PET-OMAD-S (machine-learned potential) predicts that Rh₅InAl₄ (P4/mmm, no. 123) has a minimum optical phonon frequency ω_min at the Γ point (imaginary modes negative) of 65.07 cm^-1.
In experiments on WB (I41/amd), the Debye temperature is 391 K (calorimetric, low-temperature specific heat). r2SCAN meta-GGA gives α-WB a C33 of 616.1 GPa, a C44 of 243.4 GPa, a Poisson's ratio (Voigt–Reuss–Hill average) of 0.245, an isotropic aggregate VP of 6.482 km s⁻¹, a polycrystalline transverse sound velocity of 3.766 km s⁻¹ and a θD from elastic constants of 571.1 K.
HSE06 hybrid DFT gives NiCu₅ (Cmmm, no. 65) (at 10 GPa) a calculated band gap of 0.00 eV.
DFT-LDA predicts that LuWN₃ (R3c, no. 161) has a calculated lowest direct band-gap energy E_dir of 1.635 eV.
r2SCAN meta-GGA predicts that Cu₂HgSiSe₂Te₂ (Aem2, no. 39) has a harmonic mean of the directional hole effective masses of 0.201 m₀ and an energy relative to the Fmm2 ordering of 26.73 meV per atom.
vdW-DF-cx predicts that HfPtSe4 (C2/m) has a volume per atom of 23.0 Å^3/atom.
HSE06 hybrid DFT gives AgSbSe (Pnma, no. 62) (+1.6% strain along [001], no Poisson relaxation) a calculated lowest direct band-gap energy E_dir of 0.668 eV.
HSE06+D3 gives Ga5Al3Se5S3 (P3m1) (+1.5% uniaxial strain along [1-100], other dimensions held) a calculated lowest direct band-gap energy E_dir of 2.234 eV, a ΔE vs. the undeformed cell of 1.480 meV per atom and a σ_uniaxial (tensile > 0) of 1.446 GPa.
r2SCAN+D3(BJ) predicts that RuO₄ (C2/c, no. 15) has a volume per atom of 14.5 Å^3/atom.
AM05 gives MgZn₃STe₃ (Amm2, no. 38) (-1% strain applied along the [100] axis) a calculated lowest direct band-gap energy E_dir of 0.443 eV.
DFT (PBEsol) gives Hg₈SeTe₇ (Pmm2, no. 25) a bulk modulus B of 43 GPa.
Experiment gives unstrained Y2Mo2O7 (Fd-3m) a volume of 12.17 Å³/atom (diffraction). DFT (PBEsol) gives Y₂Mo₂O₇ (Fd3̄m, no. 227) (+1% biaxial strain parallel to (001)) a volume per atom of 12.2 Å^3/atom.
PBEsol+SOC predicts that FeCo₇ (Fm3̄m, no. 225) has a density of states N(E) averaged over approximately EF ± 0.2 eV of 1.043 states/eV per atom, a maximum spin magnetic moment on a single atom of 2.537 μB and a maximum absolute local orbital moment of 0.077 μB.
r2SCAN+rVV10 predicts that TaCo₂Al₅ (I4/mmm, no. 139) has a density of states N(E) averaged over approximately EF ± 0.2 eV of 0.156 states/eV per atom.
r2SCAN meta-GGA predicts that Fe₂PtNiN (P4/mmm, no. 123) (at 5 GPa) has a density of states N(E) averaged over approximately EF ± 0.2 eV of 0.539 states/eV per atom, a spin polarization near the Fermi level of -66.75 %, a maximum spin magnetic moment on a single atom of 2.842 μB and an orbital magnetic moment μL of the most magnetic species of 0.046 μB.
GW (G0W0 from PBE) predicts that Ga₂In₂P₃As (Cmm2, no. 35) (Cmm2-ordered) has a calculated band gap of 1.26 eV.